Simulation summary

We ran r2SCANh on SrCaZrTiO6 [P-421m] and found that its computed E<sub>g</sub> is 3.44 eV.

We ran GW (G0W0 from LDA) on diamond cubic Si [Fd-3m] and found that its computed minimum vertical band gap is 3.217 eV. Experiment gives it a smallest direct gap of 3.4 eV (300 K).

When Al<sub>7</sub>P<sub>4</sub>As<sub>3</sub> [R3m, rhombohedral] is calculated with GGA-PBE, the formation enthalpy is -0.56 eV/atom.

When Ge (germanium) is calculated with rev-vdW-DF2, the G<sub>VRH</sub> is 40.80 GPa, the Hill-averaged Young's modulus is 99.78 GPa, the elastic modulus C<sub>11</sub> is 100.9 GPa, the elastic modulus C<sub>12</sub> is 39.60 GPa, the elastic modulus C<sub>44</sub> is 49.40 GPa and the Poisson's ratio (Voigt–Reuss–Hill average) is 0.223. Measurements on it find a shear modulus of 56.46 GPa, a Young's modulus of 133 GPa (polycrystal, 298 K), a C11 of 128.53 GPa (single crystal, 293 K, high purity), a C12 of 48.3 GPa (single crystal, 300 K), a C44 of 67 GPa (cubic, single crystal, 298 K, adiabatic) and a Poisson's ratio of 0.28.

We ran GLLB-SC on a two-dimensional structure of Cu<sub>2</sub>WS<sub>2</sub>Se<sub>2</sub> (+1.6% equibiaxial in-plane strain) and found that its direction-averaged hole mass m<sub>h</sub> (harmonic mean) is 0.530 m_0.

When ErZnPb [F-43m, cubic] is calculated with GGA-PBEsol (remark: not the ground state), the lattice parameter along the a axis is 6.649 Å, the theoretical density is 9.938 g/cc, the average nearest-neighbor distance ⟨d<sub>NN</sub>⟩ is 2.879 Å, the d<sub>min</sub>(Zn–first shell) is 2.879 Å and the maximum distance from Zn to its first-shell neighbors is 2.879 Å.

When KNbO3 [P4mm] is calculated with GW (G0W0 from PBE), the computed minimum vertical band gap is 3.585 eV.

We ran r²SCAN on α-boron [R-3m, rhombohedral] (-0.75% uniaxial strain parallel to [1-100]) and found that its atomic volume is 7.2 Å^3/atom. Measurements on unstrained B (R-3m) find a volume of 7.32 Å³/atom (diffraction).

We ran GW (G0W0 from PBE) on 3R-YCuO<sub>2</sub> and found that its computed minimum vertical band gap is 3.747 eV.

We ran GGA-PBEsol on ordered W<sub>0.75</sub>Mo<sub>0.25</sub>Si<sub>2</sub> [C2/m, monoclinic] ((001) plane strained biaxially by +3%) and found that its atomic volume is 14.0 Å^3/atom.

We ran PET-MAD-S 1.6 (machine-learned potential) on ordered InTe<sub>0.5</sub>S<sub>0.5</sub> [R-3m, rhombohedral] and found that its formation enthalpy is -0.46 eV/atom.

We ran GGA-PBEsol on BiCrO<sub>3</sub> (bismuth chromite) [R32, rhombohedral] (-2% uniaxial strain parallel to [0001]) and found that its computed E<sub>g</sub> is 0.18 eV. When unstrained BiCrO3 (monoclinic distorted perovskite, C2/c) is measured, the band gap is 1.4 eV (powder, soft X-ray emission and absorption).

We ran GGA-PBE on chalcopyrite AgAlSe2 [I-42d] (+1.5% biaxial strain in the (110) plane) and found that its lowest zone-center optical phonon frequency (negative if imaginary) is 29.18 1/cm.

We ran GGA-PBE on SrHF (strontium hydride fluoride) [F-43m, cubic] ((001) plane strained biaxially by -0.75%) and found that its E<sub>strained</sub> − E<sub>unstrained</sub> is 0.597 meV atom⁻¹ and its average in-plane stress (tensile positive) is -0.766 GPa.

When ordered Si<sub>0.5</sub>Ge<sub>0.5</sub> [Imm2, orthorhombic] ((100) plane strained biaxially by -0.75%) is calculated with GGA-PBEsol, the E<sub>strained</sub> − E<sub>unstrained</sub> is 1.502 meV atom⁻¹ and the average in-plane stress (tensile positive) is -1.431 GPa.

When SbTiNbO<sub>6</sub> [P-1, triclinic] ((001) plane strained biaxially by +0.5%) is calculated with GGA-PBEsol, the atomic volume is 12.2 Å^3/atom.